DFT results

| Compound | Symmetry | System | Theory | Remark | Result | experiment |
|---|---|---|---|---|---|---|
| tetragonal Ga₅FeU | P4/mmm | - | r2SCAN | - | calculated VBM–CBM gap 0.00 eV | band gap 0 eV (a metal, no gap) |
| zinc-blende GaSb | F-43m | -2.4% biaxial strain in the (001) plane | r2SCAN | without LO-TO splitting | highest phonon wavenumber at q = 0 (without LO–TO splitting) 234 cm^-1 | GaSb (F-43m): highest zone-centre phonon 226 cm⁻¹ (by Raman scattering, on a bulk sample) |
| Mn3Fe3PtNi | P4mm | - | r2SCAN | - | net spin moment 2.64 μB per atom | - |
| Li4HfS4 | I-42m | - | r2SCAN | - | C13 17.20 GPa; C33 32.03 GPa; C44 12.80 GPa; VRH Poisson's ratio 0.265; longitudinal sound speed in the polycrystalline material 4.053 km/s; S-wave velocity of the polycrystalline material 2.293 km/s | - |
| orthorhombic nickel trialuminide | Pmmm | -2.4% biaxial strain in the (010) plane | PBEsol+DMFT | - | largest persistent d-electron local moment in the paramagnet 0.050 μ_B; max. instantaneous d moment 0.973 μ_B; QP mass enhancement 1.096 | - |
| VNO5 | P4/nmm | - | r²SCAN+D3(BJ) | - | V/N 10.1 A^3/atom | - |
| orthorhombic Sc₄SbS₂ | Cmcm | -4.5% biaxial strain in the (001) plane, other dimensions held | PBEsol | - | density of electronic states g(E) within roughly 0.4 eV on either side of the Fermi level 0.538 states/eV per atom; strain energy 57.81 meV/atom; ⟨σ_∥⟩ (tension positive) -11.51 GPa | - |
| tetragonal Al₂CuMo | P4/mmm | +2.4% biaxial strain in the (100) plane | r2SCAN | - | reflectance R at λ = 589 nm 41.87 %; refractive index at a wavelength of 589 nm 2.997; extinction coefficient at 589 nm 2.156; refractive index at a wavelength of 193 nm 2.032; extinction coefficient at 193 nm 2.528 | - |